First-principles data

We ran GGA-PBEsol on In2PI (P-6m2) and found that its calculated lowest direct bandgap is 0.788 eV.

We ran GGA-PBEsol on GaB3SbN3 (R3m) and found that its conduction-band effective mass is 0.98 m₀.

When ordered Ga0.5Al0.5As0.5Sb0.5 (P3m1) (under biaxial strain of -2% in the (0001) plane) is calculated with HSE, the calculated lowest direct bandgap is 1.283 eV.

We ran GGA-PBEsol on K2PtC2 (P-3m1) (shear strain of +5.4% between the [11-20] and [1-100] directions) and found that its calculated lowest direct bandgap is 0.840 eV.

When hexagonal Gd2O3 (P-3m1) (+1.6% uniaxial strain along [0001]) is calculated with r²SCAN, the magnetic moment per atom is 2.8 μB per atom.

We ran r²SCAN on Ti2MoPt (Fm-3m) and found that its density of states within about 0.2 eV of the Fermi energy is 0.306 states/eV per atom and its ⟨vF⟩ is 3.529 10⁵ m/s.

We ran DFT-LDA on half-Heusler YPtBi (-0.8% axial strain in the [001] direction) (remark: without LO-TO splitting) and found that its highest-frequency Γ mode without LO–TO splitting is 172 cm-1.

When ordered GaAs0.8Sb0.2 (R3m) (ε_biax = -3% in the (10-10) plane, all other strains zero) is calculated with GGA-PBE, the strain-induced change in total energy is 21.87 meV atom⁻¹ and the mean biaxial stress (tension positive) is -4.848 GPa.

We ran DFT-LDA on AgCl (P63mc) and found that its average volume per atom is 24 A^3/atom. Experimentally, AgCl (Fm-3m) has a volume of 21.33 Å³/atom (diffraction).

We ran optB88-vdW on Ag3Cu2NiSn2 (Amm2) and found that its average volume per atom is 17 A^3/atom.

We ran r²SCAN on CsLiCoF4 (P4/mmm) and found that its highest spin moment of any atom is 2.521 μ_B.

We ran GGA-PBE on ordered Ta0.25Nb0.75C (C2/m) (under an applied pressure of 3 GPa) and found that its density of states within about 0.2 eV of the Fermi energy is 0.358 states/eV per atom.